Formula & Space group & System & Theory & Remark & Result & measured \\
\hline
Si₃GeO₈ & I-42m, tetragonal & - & rev-vdW-DF2 & - & CBM effective mass 0.50 m_0 & - \\
Ba₃Mg₆Pt₃Ag₂Au & Fmm2, orthorhombic & -1.5% equibiaxial strain in (010) & DFT-r2SCAN & - & distance from gold to the furthest atom in its first coordination sphere 2.837 Å; lattice strain Δd/d_0 of the (010) planes 1.487 % & - \\
C₂₂H₁₂N₂O₂S & P-1, triclinic & 3 GPa & r2SCAN+D3(BJ) & doubtful: the cell may not be fully relaxed & CBM effective mass 3.79 m_0 & - \\
Cd₂Be₃Te₅ & I-4m2, tetragonal & - & DFT-PBEsol & - & elastic-constant Debye temperature T_D 235.6 K & - \\
wurtzite MgSe & P6₃mc, hexagonal & under uniaxial strain of -0.75% in the [1-100] direction & DFT (LDA) & - & calculated smallest valence-to-conduction band gap at the same k-point 2.423 eV & unstrained MgSe (zincblende, F-43m): band gap 4.0 eV \\
RbNaBa₂P₂ & P-4m2, tetragonal & - & DFT-PBEsol & - & CBM effective mass 0.27 m_0 & - \\
TiCu₃Al₂ & P6₃/mmc, hexagonal & - & SevenNet-0 (machine-learned potential) & - & Voigt–Reuss–Hill shear modulus 14.12 GPa; E_Hill 40.83 GPa; c11 174.1 GPa; c12 148.7 GPa; c13 93.79 GPa; c33 144.8 GPa & - \\
MgSiO₃ & P2₁/c, monoclinic & +3% equibiaxial strain in (100), other strain components zero & r2SCAN+D3(BJ) & - & CBM effective mass 0.44 m_0 & - \\
Cs₂NaLi₂Br₅ & P1, triclinic & under uniaxial strain of -3% in the [100] direction & DFT-HSE06 & - & calculated band-gap energy 5.51 eV & - \\
Al₆N₅As & R3, rhombohedral & - & optB88-vdW & - & harmonic mean of the directional hole effective masses 0.843 m_0 & - \\
TeSe3O & P1 & - & DFT-HSE06 & - & calculated band-gap energy 1.74 eV & - \\
LuAgMo2O8 & P-3m1 & - & PET-MAD-S 1.6+D3(BJ) (machine-learned potential) & without LO-TO splitting & ω_max(Γ) 940 cm⁻¹ & - \\
PbSiC₂ & R3m, rhombohedral & cell parameters taken from GeSiC₂ & r2SCAN+rVV10 & - & average nearest-neighbor distance 1.897 Å; d_avg (Pb site to first-shell neighbours) 2.438 Å & - \\
ZrPtS₄ & I4₁md, tetragonal & - & DFT-r2SCAN & - & average volume per atom 20.8 Å3/atom & - \\
AgGe₂As₃ & Imm2, orthorhombic & - & r2SCAN+SOC & - & average volume per atom 23.9 Å3/atom & - \\
Al₂PAs & P1, triclinic & - & DFT-HSE06 & - & density 3.070 g/cc; average nearest-neighbor distance 2.391 Å; lattice parameter a 6.823 Å; unit-cell edge length b 6.824 Å; length of lattice vector c 7.880 Å & - \\
CO₂ & P4₂/mnm, tetragonal & 6 GPa & MVS & doubtful & harmonic mean of the directional hole effective masses 2.092 m_0 & - \\
HfPd2NiGe2 & P-4m2 & - & MS1 & - & electronic DOS in a window of about ±0.2 eV centered on the Fermi energy 0.605 states/eV per atom & - \\
AlSbSe₄ & C2/m, monoclinic & - & DFT-HSE06 & - & calculated band-gap energy 0.00 eV & - \\
Pb₂BiNbO₆ & C2/m, monoclinic & - & MACE-MPA-0 (machine-learned potential) & - & formation enthalpy -1.79 eV atom⁻¹ & - \\
PdNb₂S₆ & C2/m, monoclinic & +1.2% equibiaxial strain in (010) & rVV10 & - & electronic DOS in a window of about ±0.2 eV centered on the Fermi energy 0.178 states/eV per atom; strain-induced change in total energy 2.035 meV per atom; direction-averaged in-plane stress σ_ip (positive for tension) 1.312 GPa & - \\
TlCu₂InCl₆ & R-3, rhombohedral & under uniaxial strain of -2.25% in the [11-20] direction & WC & - & calculated smallest valence-to-conduction band gap at the same k-point 1.336 eV & - \\
defect chalcopyrite CdAl₂S₄ & I-4, tetragonal & - & HSE06@PBE & - & calculated smallest valence-to-conduction band gap at the same k-point 3.911 eV & band gap 3.82 eV (single crystal, 295 K, transmittance and reflectance) \\
C₁₀H₆Cl₂AuI₄N₂ & P-1, triclinic & - & vdW-DF-C09 & doubtful: it includes the strain energy of another functional's geometry & formation enthalpy 0.04 eV atom⁻¹ & - \\